Task: estimate the r2SCAN meta-GGA result for MoGeSi [I4mm, tetragonal].
Answer: density of electronic states g(E) within roughly 0.2 eV on either side of the Fermi level 0.085 states/eV per atom

Task: estimate the r2SCAN meta-GGA result for Pd3Cd7 [Im-3m, cubic] (at the lattice parameters of Pd3Ga7).
Answer: density of electronic states g(E) within roughly 0.4 eV on either side of the Fermi level 0.315 states/eV per atom

Q: What does DFT (PBE) give for CaSrTi2O6 [Pmm2, orthorhombic]?
A: The average electron effective mass is 0.67 mₑ.

Task: estimate the rSCAN result for AsAlNSb [R3m, rhombohedral].
Answer: calculated lowest direct band-gap energy E_dir 1.019 eV

Task: estimate the DFT-LDA result for a two-dimensional crystal of Hg3AsSe4I (+0.5% in-plane biaxial strain) (remark: doubtful).
Answer: E_vac − E_CBM 3.66 eV

Task: estimate the r2SCAN meta-GGA result for Sn2HfGeSi2N8 [Pm, monoclinic] (-0.8% (001) biaxial strain).
Answer: calculated lowest direct band-gap energy E_dir 2.085 eV

Q: What does DFT-LDA give for GaB2N2P [Cm, monoclinic]?
A: The formation energy from the elements is -0.48 eV/atom.

Task: estimate the vdW-DF-cx result for TiWCr2C2 [P4mm, tetragonal] (uniaxial [110] strain of +1.5%).
Answer: density of electronic states g(E) within roughly 0.2 eV on either side of the Fermi level 0.596 states/eV per atom

Task: estimate the HSEsol result for Ta3VO10 [Amm2, orthorhombic].
Answer: calculated E_g 3.36 eV

Q: What does PET-OMat-S+D3(BJ) (machine-learned potential) give for α-Bi2SeO5 [Aem2] (-4.5% biaxial strain in the (100) plane)?
A: The energy difference ΔE with respect to the unstrained lattice is 25.05 meV per atom and the mean in-plane normal stress in the tension-positive convention is -5.649 GPa.

Task: estimate the DFT (PBE) result for TaW [Cmmm, orthorhombic] (remark: without LO-TO splitting).
Answer: top zone-centre optical mode 192 cm-1

Q: What does DFT (PBE) give for MgPt3N3F3 [Pm] (-3% biaxial strain in the (001) plane)?
A: The longest center-to-vertex distance in the Pt coordination polyhedron is 2.090 angstrom and the perpendicular strain ε_⊥ along the (001) normal is 1.319 %.

Q: What does DFT (PBEsol) give for Sn2GeGa [Cm]?
A: The formation energy from the elements is 0.04 eV/atom.

Q: What does r2SCAN meta-GGA give for Sr2NbWO6 [P4/m] (at 4 GPa)?
A: The volume per atom is 12.7 Å3/atom.

Q: What does DFT (PBEsol) give for MnVO2S2 [Pm, monoclinic] (8 GPa)?
A: The volume per atom is 11.9 Å3/atom.

Task: estimate the PET-OMAD-S (machine-learned potential) result for SiSn [Fm-3m, cubic].
Answer: incompressibility 73 GPa

Q: What does EAM (force field) give for Ta2AgCu3 [P3m1]?
A: The softest optical mode frequency at q = 0 (negative if unstable) is 23.44 cm-1.

Task: estimate the HSE06@PBE result for In2Ga2SSe3 [P3m1] (+1% uniaxial strain along [1-100]).
Answer: calculated lowest direct band-gap energy E_dir 0.936 eV

Measurements on ZrC (Fm-3m) find a C44 of 159.3 GPa (rock salt, single crystal), a Poisson's ratio of 0.19 (298 K) and a longitudinal speed of sound of 8.24 km/s (298 K).
Task: estimate the DFT (PBE) result for cubic ZrC.
Answer: single-crystal elastic constant C44 153.6 GPa, polarization-averaged intraband plasma energy 3.157 eV, product of resistivity and electron mean free path, averaged over directions 31.58 10⁻¹⁶ Ω m², ν (Hill average) 0.205, polycrystalline longitudinal sound velocity 8.198 km/s and polycrystalline transverse sound velocity 4.992 km/s

In the lab, FePO4 (P3121) shows a volume of 13.62 Å³/atom (173 K, diffraction).
Task: estimate the DFT (PBEsol) result for alpha-quartz-type FePO4 [P3121] (remark: not the ground state).
Answer: volume per atom 14.2 Å3/atom

As measured, HfN (Fm-3m) has a formation enthalpy of -374 kJ/mol (298 K).
Q: What does r²SCAN+rVV10 give for rock-salt HfN?
A: The formation energy from the elements is -2.07 eV/atom.

Task: estimate the DFT (PBE) result for HfZrO4 [Cmmm, orthorhombic] (+1.5% biaxial strain parallel to (001), zero out-of-plane strain) (remark: doubtful).
Answer: hole effective mass (harmonic mean over directions) 2.198 mₑ

In experiments on unstrained TiO2 (anatase, I41/amd), a = 3.785, c = 9.514 Å and the density is 3.9 g/cm³ (theoretical density).
Q: What does DFT (PBEsol) give for anatase TiO2 (-1% (001) biaxial strain)?
A: The lattice parameter along the a axis is 3.741 angstrom, the c-axis lattice parameter is 9.716 angstrom, the volumetric mass density is 3.901 g cm⁻³, the average nearest-neighbor distance ⟨d_NN⟩ is 1.920 angstrom, the shortest Ti–neighbor distance in the first coordination shell is 1.920 angstrom and the longest center-to-vertex distance in the Ti coordination polyhedron is 1.998 angstrom.

Q: What does DFT (PBEsol) give for ZrTiN2 [P-6m2, hexagonal] (-0.75% (0001) biaxial strain)?
A: The perpendicular strain ε_⊥ along the (0001) normal is 0.358 %.

As measured, unstrained C (diamond, Fd-3m) has an electronic permittivity of 5.7 and a refractive index of 2.417 (average index). As measured, unstrained C (graphite, P63/mmc) has a size of the birefringence of 0.5 (single crystal).
Q: What does DFT (PBE) give for cubic diamond (C) (uniaxial [001] strain of +4.5%)?
A: The softest optical mode frequency at q = 0 (negative if unstable) is 1216 cm-1, the mean clamped-ion dielectric constant is 5.942, the direction-averaged n(0) is 2.438 and the Δn (n_e − n_o) is 0.118.

As measured, unstrained CaAl2Ge2 (P-3m1) has a volume of 21.68 Å³/atom (293 K, diffraction).
Task: estimate the DFT-LDA result for CaAl2Ge2 [P-3m1, trigonal] (uniaxial [0001] strain of +1.6%).
Answer: volume per atom 20.7 Å3/atom

Q: What does DFT (PBE) give for PbGeI4 [C2/m, monoclinic]?
A: The average electron effective mass is 0.47 mₑ.

Task: estimate the r2SCAN meta-GGA result for Ag3Zn3Sn2 [Pm].
Answer: lattice parameter along the a axis 5.680 angstrom, unit cell dimension b 4.315 angstrom, c-axis lattice parameter 6.165 angstrom, volumetric mass density 8.322 g cm⁻³, average nearest-neighbor distance ⟨d_NN⟩ 2.736 angstrom and lattice angle β of the conventional cell 91.10 degrees

Q: What does vdW-DF-cx give for SnPtSe4 [P-3m1, trigonal] (+1.5% biaxial strain parallel to (0001), zero out-of-plane strain)?
A: The density of electronic states g(E) within roughly 0.2 eV on either side of the Fermi level is 0.155 states/eV per atom, the energy difference ΔE with respect to the unstrained lattice is 5.523 meV per atom and the mean in-plane normal stress in the tension-positive convention is 2.391 GPa.

Q: What does LDA (VWN) give for Sn3SiO8 [C2/m]?
A: The calculated lowest direct band-gap energy E_dir is 0.916 eV.

Q: What does PET-OMAD-S+D3(BJ) (machine-learned potential) give for Ga3AlAs4 [P3m1]?
A: The single-crystal elastic constant C44 is 29.17 GPa, the ν (Hill average) is 0.273, the Vickers hardness predicted by an empirical model is 5.455 GPa, the polycrystalline longitudinal sound velocity is 4.793 km/s, the polycrystalline transverse sound velocity is 2.677 km/s and the elastic Debye temperature θ_D is 316.4 K.

Task: estimate the DFT (PBEsol) result for Pd2AgRu [Fm-3m].
Answer: softest optical mode frequency at q = 0 (negative if unstable) 138.4 cm-1